Computed values

tetragonal Zr3MoCN3 (P4/mmm) / GGA-PBEsol / bulk modulus 280 GPa
monoclinic Pb2YNbO6 (C2/m), (001) biaxial strain, ε = +1.6% / HSE / volume 14 Å³ per atom
PtAsS (P213), on the lattice of PtSbS / GGA-PBEsol / density of states within about 0.4 eV of the Fermi level 0.484 states/eV per atom
layered perovskite Sr2TiO4, +1.5% equibiaxial strain in (001), other strain components zero / GGA-PBEsol / calculated band gap 1.9 eV [lab value: unstrained Sr2TiO4 (Ruddlesden-Popper n=1 layered perovskite, tetragonal, I4/mmm): band gap = 3.33 eV (powder, UV-Vis diffuse reflectance)]
Ni2CuAl4 (R-3m) / MACE-MPA-0 (machine-learned potential) / elastic constant C44 33.97 GPa / Poisson's ratio (Hill average) 0.366 / longitudinal speed of sound in a polycrystal 5.268 km/s / transverse speed of sound in a polycrystal 2.420 km/s / elastic Debye temperature 327.0 K
tetragonal PbZnO2 (P4mm) / rev-vdW-DF2 / volume 18 Å³ per atom
tetragonal Sr4PBiS (I4mm), under 2 GPa pressure / GLLB-SC / mean electron effective mass 0.17 electron masses
In2Ga2AsSb3 (R-3m), on the lattice of In2Ga2PSb3 / SevenNet-0 (machine-learned potential) / bulk modulus 54 GPa
tetragonal CsRb2IrO4 (I-4m2) / r²SCAN / largest spin moment on one atom 0.978 μB
trigonal TiMoCo8Al2 (P3m1) / GGA-PBEsol / net magnetic moment 0.3 μB per atom
tetragonal DyCu2Si2 (I4/mmm) / GGA-PBEsol / net magnetic moment 0.9 μB per atom
tetragonal Sc3RhCo2 (I4/mmm), I4/mmm-ordered, unlike-pair fraction 67% / r²SCAN / spin polarisation near the Fermi level 14.50 % / largest spin moment on one atom 1.105 μB
tetragonal AgGaTe2 (I-42d), [110] axis strained uniaxially by +0.5% / r²SCAN / calculated band gap 0.7 eV [lab value: unstrained AgGaTe2 (I-42d): band gap = 1.32 eV]
hexagonal Ti3Pd2PtIn3 (P-62m), [0001] axis strained uniaxially by +2.4% / r²SCAN / volume 18 Å³ per atom
monoclinic Sr2Pt6Sn (C2/m) / HSE / volume 20 Å³ per atom
tetragonal CrZn (P4/nmm) / r²SCAN / volume 13 Å³ per atom
trigonal LuInCr2O8 (P-3m1) / MS-PBEl / calculated smallest direct gap 2.228 eV
Ag5In2Sn (I4/mmm) / MS-B86bl (remark: doubtful: it includes the strain energy of another functional's geometry) / formation energy 0.0 eV per atom
tetragonal UPb (P4/mmm) / GGA-PBEsol (remark: without LO-TO splitting) / highest zone-center phonon frequency 126 cm⁻¹
tetragonal Pt4Te (P-42_1c) / GGA-PBEsol / formation energy 0.1 eV per atom
orthorhombic YCo (Cmcm), [100] axis strained by -3%, remaining dimensions unchanged / WC / density of states within about 0.2 eV of the Fermi level 0.845 states/eV per atom / mean Fermi velocity 1.734 10⁵ m/s / energy relative to the unstrained cell 5.782 meV/atom / uniaxial stress, positive in tension -3.356 GPa
cubic UIr2 (Fd-3m) / PET-OMat-S (machine-learned potential) (remark: without LO-TO splitting) / highest zone-center phonon frequency 245 cm⁻¹
triclinic C6H14AgN4O12 (P-1) / HSE06+D3(BJ) (remark: doubtful: it includes the strain energy of another functional's geometry) / formation energy -0.8 eV per atom
orthorhombic BeCdZnSe3 (Imm2), [010] axis strained uniaxially by -1.2% / DD-r2SCANH / calculated band gap 2.7 eV